Formula & Space group & System & Functional & Remark & Result & measured \\
\hline
Sn2PbZrO6 & Fm-3m, no. 225 & - & DFT (PBEsol) & - & theoretical density 7.243 g/cm^3; mean nearest-neighbour (NN) spacing 2.238 angstrom; a-axis length 8.337 angstrom; avg. NN distance at the Sn site (12 neighbors) 2.948 angstrom & - \\
Ni2Ga2N & P4/mmm & on the lattice of Ni2Fe2N & DFT (LDA) & - & magnetic moment per atom 0.00 μB per atom & - \\
10H-ZnS & - & (10-10) plane strained biaxially by +3%, remaining dimensions unchanged & DFT (PBE) & - & mean nearest-neighbour (NN) spacing 2.390 angstrom; minimum first-shell distance around S 2.389 angstrom; maximum first-shell bond length around sulfur 2.420 angstrom & - \\
rock-salt InSb & Fm-3m, no. 225 & - & DFT (r2SCAN) & - & electronic density of states near the Fermi level (within about 0.2 eV) 0.609 states/eV per atom; average electron speed at the Fermi level 9.681 10⁵ m/s & - \\
Ag3In3Sn2 & Pmm2, no. 25 & at p = 1 GPa & DFT (r2SCAN) & - & theoretical E_gap 0.00 eV & - \\
high quartz (SiO2) & - & (0001) plane strained biaxially by +1.5% & PBE0@PBE & - & theoretical E_g^dir 8.438 eV & unstrained SiO2 (P42/mnm): optical gap 8.75 eV (single crystal, 290 K, optical absorption threshold) \\
RbPt2S3 & R-3m, no. 166 & - & DFT (r2SCAN) & - & volume per atom 24.5 Å3/atom & - \\
TiTaW & Imma, no. 74 & - & SevenNet-l3i5 (machine-learned potential) & - & E_f -0.08 eV atom⁻¹ & - \\
SnWO5 & I4mm, no. 107 & - & DFT (PBE) & doubtful & electron band mass 1.40 mₑ & - \\
Na3CaLuSe4 & P-43m & - & DFT (PBEsol) & without LO-TO splitting & highest-frequency Γ mode without LO–TO splitting 264 cm⁻¹ & - \\
RuIrSi4 & R-3m, no. 166 & - & rSCAN & - & electronic density of states near the Fermi level (within about 0.2 eV) 0.374 states/eV per atom & - \\
SrMn2O4 & C2/c & +1.5% uniaxial strain along [100] & DFT (PBE) & - & volume per atom 12.8 Å3/atom & - \\
Li8Se3O & Pm-3m & on the lattice of Li8S3O & DFT (PBE) & - & theoretical E_g^dir 2.530 eV & - \\
T′-Pr2CuO4 & - & (001) plane strained biaxially by +0.5% & MACE-MPA-0 (machine-learned potential) & - & strain energy 0.701 meV/atom; average in-plane stress (σ_xx + σ_yy)/2 (tensile > 0) 1.571 GPa & - \\
CrAl3O6 & R3 & - & hybrid DFT (HSE06) & - & highest spin moment of any atom 2.873 Bohr magnetons & - \\
Ti4C3 & R3m, no. 160 & -1% uniaxial deformation along [0001] & GFN1-xTB (tight binding) & - & volume per atom 11.0 Å3/atom & - \\
IrAgCu2 & Pmm2, no. 25 & - & PET-OMat-S (machine-learned potential) & - & compression modulus 151 GPa & - \\
CuZnFeF6 & P42nm, no. 102 & - & DFT (r2SCAN) & - & magnetic moment per atom 0.56 μB per atom & - \\
Ta2WPtSe8 & P3m1, no. 156 & - & PBE+D3(BJ) & - & theoretical density 9.191 g/cm^3; mean nearest-neighbour (NN) spacing 2.566 angstrom; a-axis length 3.397 angstrom; c-axis lattice parameter 24.81 angstrom; avg. NN distance at the Pt site (6 neighbors) 2.542 angstrom & - \\
FeCo3 & Pmm2, no. 25 & (001) plane strained biaxially by +0.5% & DFT (PBEsol) & - & volume per atom 10.7 Å3/atom & - \\
Pb2MgFeO4 & Pmmm, no. 47 & - & DFT (r2SCAN) & - & electronic density of states near the Fermi level (within about 0.2 eV) 0.171 states/eV per atom; electron spin polarization in an energy window around E_F -17.22 %; highest spin moment of any atom 3.185 Bohr magnetons & - \\
InAlS3 & Cm & -3% uniaxial strain along [010] & PBE+D3(BJ) & - & minimum optical phonon frequency ω_min at the Γ point (imaginary modes negative) 49.35 cm⁻¹; mean electronic dielectric constant ε_∞ 6.846; long-wavelength refractive index n_∞ averaged over polarisation directions 2.616 & - \\
ordered Mg0.25Zn0.75S0.5Se0.5 & P3m1, no. 156 & at p = 2 GPa & PBE+D3(BJ) & - & hole effective mass m_h* harmonically averaged over directions 0.354 mₑ & - \\
GaAl2P3 & P3m1, no. 156 & in the unit cell of InAl2P3 & hybrid DFT (HSE06) & - & theoretical E_gap 2.34 eV & - \\
TiMoSe4 & P-6m2, no. 187 & at p = 6 GPa & r²SCAN+rVV10 & - & Fermi-level density of states 0.250 states/eV per atom & - \\
CaMn4O8 & R-3m & -1% biaxial strain in the (0001) plane & DFT (PBE) & - & magnetic moment per atom 0.77 μB per atom & - \\
Li2NbOsO6 & R3, no. 146 & - & DFT (PBEsol) & doubtful: it includes the strain energy of another functional's geometry & E_f -1.99 eV atom⁻¹ & - \\
AuBiIn & F-43m, no. 216 & - & PET-OMAD-S (machine-learned potential) & - & volume per atom 25.9 Å3/atom & - \\
In2AsN & P-4m2 & -1% biaxial strain in the (001) plane & DFT (PBEsol) & - & volume per atom 21.0 Å3/atom & - \\
CoNiSi4 & R-3m, no. 166 & (0001) plane strained biaxially by -1.6% & DFT (PBEsol) & - & volume per atom 12.4 Å3/atom & - \\
PtCoNi6 & P4/mmm, no. 123 & - & DFT (PBE) & doubtful: it includes the strain energy of another functional's geometry & E_f -0.01 eV atom⁻¹ & - \\
NbMoO5 & Amm2 & at 6 GPa & HSEsol & - & magnetic moment per atom 0.10 μB per atom & - \\